Computed values

RbAlSe2 in C2/c / HSEsol / enthalpy of formation -1.3 eV atom⁻¹
orthorhombic (H₃O)₂NaAl₃F₁₂ in #53 / r2SCAN+rVV10 / calculated smallest direct gap 7.84 eV
Mn6PdBi6 in P-62m / r²SCAN / enthalpy of formation 0.0 eV atom⁻¹
orthorhombic Th(PO₄)I in #63 / r2SCAN+rVV10 / enthalpy of formation -2.9 eV atom⁻¹
tetragonal dipotassium hexachloropalladate in #87 / PBE / magnetization M 0.0 μ_B/atom
trigonal Tl₂LuYO₄ in #156 / HSE06+D3 / calculated band gap 2.6 eV
LaBN2 in Cmce / PBE / average volume per atom 11 Å^3/atom; vs experiment: LaBN2 (P-1): volume = 12.64 Å³/atom (diffraction)
cubic Ta₂ReRu in #225 / PBE / incompressibility 269 GPa
CuGeO3 in P2/m / r²SCAN / enthalpy of formation -1.4 eV atom⁻¹
tetragonal Sr₂LuF₇ in #107 / r²SCAN / average volume per atom 14 Å^3/atom
IrMo2Te4I3 in P312 / HISS / calculated electronic band gap at the HISS level 1.53 eV / calculated excess of the smallest direct bandgap over the fundamental bandgap at the HISS level 0.00 eV
MnRhN in P4/mmm / r²SCAN / calculated band gap 0.0 eV
(SCl2F)(AsF6) in P21 / r2SCAN+D4 / enthalpy of formation -1.8 eV atom⁻¹
KBaBi in P-62m / HSE06 / enthalpy of formation -0.8 eV atom⁻¹
rhombohedral uranium(III) nitride in #166 / r²SCAN / calculated band gap 0.0 eV; vs experiment: UN (Fm-3m): band gap = 0 eV (a metal, no gap)
triclinic CoCr₂O₈ in #2 / r2SCAN+U / magnetization M 0.0 μ_B/atom
monoclinic Ta₃B₇ in #12 / PBE / average volume per atom 9 Å^3/atom
hexagonal NaCdSb in #194 / HSEsol / calculated smallest direct gap 0.74 eV / crystallographic density Dx 5.14 g/cm³ / E_hull (compound itself excluded from the hull) 71 meV per atom
monoclinic Na₂SbBr₅ in #5 / r2SCAN+rVV10 / crystallographic density Dx 3.78 g/cm³ / E_hull (compound itself excluded from the hull) 50 meV per atom / cohesive energy per atom 2.74 eV atom⁻¹
Ba2EuNbO6 in I4/m / the Hubbard-I limit (on PBEsol, with multiplets scaled to measurement) / valence-band-to-4f charge-transfer energy 3.3 eV / valency of the lanthanide ion within Hubbard-I 3
trigonal CsRbCN₂ in #164 / r²SCAN / average volume per atom 28 Å^3/atom
orthorhombic Th₃Ir₄Si₄ in #71 / r²SCAN / average volume per atom 19 Å^3/atom
orthorhombic copper(II) metasilicate in #51 / r²SCAN / first-stage gravimetric O₂ release capacity 11.5 %
trigonal KCr₃O₈ in #164 / r2SCAN+U / average volume per atom 15 Å^3/atom; vs experiment: KCr3O8 (C2/m): volume = 14.89 Å³/atom (diffraction)